DFT results

## NiAl7 (Cmmm)
EAM (force field) results
remark: without LO-TO splitting
highest Γ-point phonon frequency: 352 cm^-1

## V3Pb (P6_3/mmc)
PET-OMat-S (machine-learned potential) results
remark: without LO-TO splitting
highest Γ-point phonon frequency: 264 cm^-1

## wurtzite SiGe (P63mc), +2.4% uniaxial strain along [11-20], other dimensions held
Tersoff (force field) results
remark: without LO-TO splitting
highest Γ-point phonon frequency: 437 cm^-1
experimental value: Si0.5Ge0.5 (diamond-type random alloy, Fd-3m): highest zone-centre phonon = 490 cm⁻¹ (film, 300 K, Raman scattering)

## CuInCr4S8 (F-43m)
MACE-MPA-0 (machine-learned potential) results
remark: without LO-TO splitting
highest Γ-point phonon frequency: 359 cm^-1